PBE, unrelaxed predicts that Co2O5P in C2/c, #15 has a mean altermagnetic splitting ⟨ΔE⟩ (GGA-PBE) of 0.053 eV, a maximum altermagnetic spin splitting (PBE) of 0.30 eV, a PBE current spin polarization along the optimal direction of 55 % and a largest on-site moment m_max in GGA-PBE of 2.52 Bohr magnetons.
HSE06 predicts that GaLu3O6 in P2_1/c, #14 has a computed bandgap of 6.2 eV.
r2SCAN gives Pd4Eu3As4 in Pmmm, #47 an average volume per atom of 21 Å³/atom.
r2SCAN predicts that Mo2Mn2FeB2 in Pmmn has an average volume per atom of 12 Å³/atom.
Experimentally, Tl2O3 (Ia-3) has a volume of 14.61 Å³/atom (diffraction). r2SCAN predicts that Tl2O3 in Fddd, #70 has an average volume per atom of 16 Å³/atom.
PBEsol gives LaCa3Sb3 in R3c, #161 a net magnetic moment μ of 0.0 μ_B/atom.
r2SCAN predicts that V2Ac2O3Te2 in I4/mmm, #139 has an E_form of -2.4 eV per atom.
PBE predicts that VHfF6 in Fm-3m, #225 has an E_form of -3.3 eV per atom.
HSE06 predicts that B4SeS3 in Pm, #6 has a computed bandgap of 2.8 eV.
r2SCAN+rVV10 gives ZnLuCsSe3 in Cmcm, #63 a ρ of 5.88 g/cm3, a ΔE vs. competing phases of -32 meV per atom and a cohesive energy E_c of 4.15 eV per atom.
r2SCAN+rVV10 predicts that Sn2Cu5Te7 in C2, #5 has a computed bandgap of 0.0 eV.
r2SCAN predicts that Co15Mn2Y2 in R-3m, #166 has a ρ of 7.95 g/cm3, a cohesive energy E_c of 4.61 eV per atom and a DOS at the Fermi level of 0.58 per eV per atom.
a study of an altermagnet's splitting in HSE06 (with r2SCAN+U's k-mesh correction) predicts that NdFeO3 in Pnma (remark: from a coarse k-mesh) has an average altermagnetic splitting ⟨ΔE⟩ from HSE06 of 0.011 eV.
r2SCAN predicts that ZrHgF6 in I4_122, #98 has an average volume per atom of 13 Å³/atom.
r2SCAN+rVV10 gives Ca2H3Br in P-3m1 a ρ of 3.06 g/cm3, a ΔE vs. competing phases of 9 meV per atom and a cohesive energy E_c of 3.27 eV per atom.
r2SCAN+U gives FeNiNa2O4 in I-4, #82 a net magnetic moment μ of 0.2 μ_B/atom.